Simulation summary

We ran RPBE on rhombohedral indium scandium oxide In3ScO6 (R3) and found that its electron effective mass is 0.27 m0.
When rhombohedral GeSc2S2Te2 (R3m) is calculated with vdW-DF-cx (remark: doubtful: it includes the strain energy of another functional's geometry), the formation energy is -1.13 eV atom⁻¹.
When Zn5SSe2Te2 (Imm2) (-2.4% uniaxial strain along [100]) is calculated with Stillinger-Weber (force field), the energy relative to the unstrained structure is 4.801 meV/atom and the uniaxial stress (tension positive) is -2.609 GPa.
We ran AM05 on orthorhombic zirconium titanium hydride ZrTiH2 (Pmmm) (+3% uniaxial strain along [010], other dimensions held) and found that its computed band gap is 0.00 eV.
When monoclinic Fe2CoNi intermetallic (Cm) is calculated with PBEsol, the electronic density of states near the Fermi level (within about 0.2 eV) is 0.919 states/eV per atom, the mean carrier speed at the Fermi energy is 2.609 10⁵ m/s, the near-E_F spin polarization is -60.07 % and the highest spin moment of any atom is 2.590 Bohr magnetons.
When trigonal gallium indium nitride Ga2InN3 (P-3m1) is calculated with LDA, the computed minimum direct band gap is 0.529 eV.
When trigonal indium aluminum nitride InAl5N6 (P3m1) is calculated with SCAN, the average volume per atom is 11.2 Å3/atom.
We ran HSE06 on orthorhombic GeSiO4 (Cmmm) and found that its computed minimum direct band gap is 4.881 eV.
We ran PBEsol+D3(BJ) on trigonal GaB2Al3N6 (P31m) (remark: doubtful: it includes the strain energy of another functional's geometry) and found that its formation energy is -1.12 eV atom⁻¹.
We ran PET-OMat-S (machine-learned potential) on rhombohedral bismuth antimonide BiSb (R3m) (+4.5% biaxial strain in the (11-20) plane, other dimensions held) and found that its energy relative to the unstrained structure is 27.61 meV/atom and its mean biaxial stress (tension positive) is 2.082 GPa.
When monoclinic In2GeHfO7 (Cm) is calculated with PBE, the electron effective mass is 0.37 m0.
When a two-dimensional structure of molybdenum sulfide MoS2 (+1.5% uniaxial strain in its plane, at right angles to a shortest lattice vector, other dimensions held) is calculated with SCAN, the computed band gap is 1.58 eV.
When CsCl-type CsI (Pm-3m) is calculated with PET-OMAD-S (machine-learned potential), the bulk modulus is 12 GPa. In the lab, CsI (Pm-3m) shows a bulk modulus of 12.5 GPa (piston volume).
We ran PBE on monoclinic tungsten molybdenum nitride WMo3N4 (C2/m) and found that its formation energy is -0.34 eV atom⁻¹.
When monoclinic PtNiRu2 intermetallic (C2/m) (on the lattice of PtNiCu2) is calculated with PBEsol, the electronic density of states near the Fermi level (within about 0.2 eV) is 1.251 states/eV per atom, the mean carrier speed at the Fermi energy is 3.405 10⁵ m/s, the Drude plasma energy ħω_p averaged over directions is 6.762 eV and the orientation-averaged ρλ product is 5.146 10⁻¹⁶ Ω m².
When Hf4S5TeSe2 (Cm) is calculated with PBEsol, the average volume per atom is 23.7 Å3/atom.
When AlBN2 (Cm) (-0.8% biaxial strain in the (100) plane) is calculated with PET-MAD-S 1.6 (machine-learned potential), the energy relative to the unstrained structure is 2.253 meV/atom and the mean biaxial stress (tension positive) is -5.108 GPa.
We ran PBEsol on orthorhombic MgW intermetallic (Cmmm) (+1.5% biaxial strain in the (001) plane, other dimensions held) and found that its lowest zone-center optical phonon frequency (negative if imaginary) is 106.0 cm⁻¹.
When monoclinic ZrNbNi2 intermetallic (Pm) (-1.2% uniaxial strain along [010]) is calculated with r2SCAN, the average volume per atom is 15.4 Å3/atom.
When orthorhombic ZrTi3N4Cl4 (Cmm2) is calculated with PBE+D3(BJ), the average volume per atom is 17.3 Å3/atom.
When tetragonal TaW4GeSi9 (I4mm) is calculated with PET-OMAD-S (machine-learned potential) (remark: without LO-TO splitting), the highest optical phonon frequency at Γ is 424 cm⁻¹.
When cubic Sr2FeSeO6 (Fm-3m) is calculated with PBE, the total magnetic moment per atom is 0.41 μB per atom.
We ran PBEsol on tetragonal SrAgSeH (P4/nmm) and found that its average volume per atom is 19.1 Å3/atom.
When MgCdTe2 (P-4m2) is calculated with PBE, the lowest zone-center optical phonon frequency (negative if imaginary) is 44.28 cm⁻¹.
When Fe2NF (R-3m) is calculated with PBEsol, the electronic density of states near the Fermi level (within about 0.2 eV) is 0.629 states/eV per atom, the mean carrier speed at the Fermi energy is 2.250 10⁵ m/s, the near-E_F spin polarization is -49.83 % and the highest spin moment of any atom is 1.409 Bohr magnetons.
We ran PBEsol on B2 ScAg (Pm-3m) and found that its stiffness matrix element C44 is 48.31 GPa, its T_m is 1536 K, its VRH Poisson's ratio is 0.350, its longitudinal wave velocity of the polycrystalline aggregate is 4.505 km s⁻¹, its transverse wave speed c_T in a polycrystalline solid is 2.164 km s⁻¹ and its Θ_D (elastic) is 269.8 K. In the lab, it shows a melting point of 1523 K (polycrystal, DTA on heating).
When tetragonal PdPtNi6 intermetallic (P4/mmm) is calculated with PBEsol, the total magnetic moment per atom is 0.61 μB per atom.
We ran PBEsol on hexagonal SiGe (P63mc) (-4.5% biaxial strain in the (11-20) plane, other dimensions held) and found that its mean nearest-neighbor separation is 2.314 Å, its shortest Si–neighbor distance in the first coordination shell is 2.300 Å and its distance from Si to its farthest first-shell neighbor is 2.338 Å.
We ran r2SCAN on tetragonal Al2AsSb (P-4m2) and found that its average volume per atom is 26.0 Å3/atom.
We ran PBE on trigonal Ga2PAs (P3m1) (on the lattice of In2PAs) (remark: without LO-TO splitting) and found that its highest optical phonon frequency at Γ is 252 cm⁻¹.
We ran PBE on orthorhombic TiGeO4 (Pnc2) (remark: without LO-TO splitting) and found that its highest optical phonon frequency at Γ is 768 cm⁻¹.
We ran PBEsol on orthorhombic niobium titanium oxide NbTi3O8 (C222) (+1% biaxial strain in the (001) plane) and found that its highest spin moment of any atom is 0.000 Bohr magnetons.